| compound | space group | case | theory | remark | result | experimental value |
|---|---|---|---|---|---|---|
| La2YScO6 | R3 | Ba substituting for La (site 2 of 2), 1 in 6 | DFT-r2SCAN | - | calculated largest energy gap near the Fermi level 4.339 eV; calculated energy separation between the highest filled and lowest empty states 0.000 eV | - |
| Ba2SiS4 | P21/m | - | DD-PBE0 | - | calculated largest energy gap near the Fermi level 4.696 eV; calculated energy separation between the highest filled and lowest empty states 4.696 eV | - |
| FeRbCs2F6 | Fm-3m | - | DFT-HSE06 | doubtful | calculated largest energy gap near the Fermi level 5.243 eV | - |
| AuLaS2 | Pc | tellurium-on-sulfur substitution (Te(S)) (next to 2 Au), 1 in 16 | vdW-DF | - | calculated largest energy gap near the Fermi level 1.750 eV; calculated energy separation between the highest filled and lowest empty states 1.750 eV | - |
| AlInB2N4 | Pm | neutral aluminum-on-indium antisite (Al(In)), 32-atom cell | DFT (LDA) | - | calculated largest energy gap near the Fermi level 2.600 eV; calculated energy separation between the highest filled and lowest empty states 2.600 eV | - |
| CdI2-type SiS2 | - | - | DD-r2SCANH | - | calculated largest energy gap near the Fermi level 2.611 eV; calculated energy separation between the highest filled and lowest empty states 2.611 eV | - |
| CoSb2O3Br2 | - | lead-on-antimony substitution (Pb(Sb)) in a sheet, 25% Pb | DFT-HSE06 | not the ground state; doubtful | calculated largest energy gap near the Fermi level 1.858 eV | - |
| InGaZnO4 | R3m | Re substituting for In, 1 in 4 | DFT-PBEsol | doubtful: the moment doesn't fit the electron count, so bands are partly filled on this k-mesh | calculated largest energy gap near the Fermi level 1.092 eV; calculated energy separation between the highest filled and lowest empty states 0.000 eV | undoped InGaZnO4 (R-3m): band gap = 3.27 eV (powder, optical gap) |